CaAuP (space group P6$_3$/mmc) by DFT-r2SCAN => volume 20.8 Å³/atom [measured: volume = 20.47 Å³/atom (diffraction)]